Benchmark for gugiaite (Ca2BeSi2O7)

Density. Calculations give 3.15 g/cm³ with r2SCAN+rVV10, 3.12 g/cm³ with r2SCAN meta-GGA and 3.09 g/cm³ with revTPSS. In the lab it is 3.113 g/cm³ (gugiaite, X-ray density) and 3.03 g/cm³ (gugiaite).

Volume. Calculations give 11.3 Å³/atom with r2SCAN+rVV10, 11.53 Å³/atom with revTPSS and 11.41 Å³/atom with r2SCAN meta-GGA. Measurements give 11.50 Å³/atom (diffraction).